compound & space group & system & method & remark & result & measured \\
\hline
ZnO & - & - & AM05 & - & atomic volume 12 A^3/atom & volume = 11.90 Å³/atom (293 K, diffraction) \\
cubic SnCsBr₃ & Pm3̄m & -1% uniaxial strain along [110] & PET-OMat-S (machine-learned potential) & without LO-TO splitting & highest phonon wavenumber at q = 0 (without LO–TO splitting) 54 cm^-1 & - \\
ScGe2SbSe5 & P3m1 & - & DFT-LDA & - & atomic volume 23 A^3/atom & - \\
TiMo2TaSe8 & Pmm2 & - & GFN1-xTB (tight binding) & doubtful: it relaxed to a cell whose proportions differ from the given one's by over 8% & DOS within ~0.4 eV of E_F 0.667 states/eV per atom & - \\